First-principles data

PbHfO3 [R3m]
functional: HSE06
theoretical smallest direct gap: 4.157 eV
measured: PbHfO3 (perovskite, Pbam): band gap 3.4 eV (optical measurement)

CdZr₃ [Pm-3m, #221]
functional: PET-MAD-S 1.6 (machine-learned potential)
volume per atom: 22 A^3/atom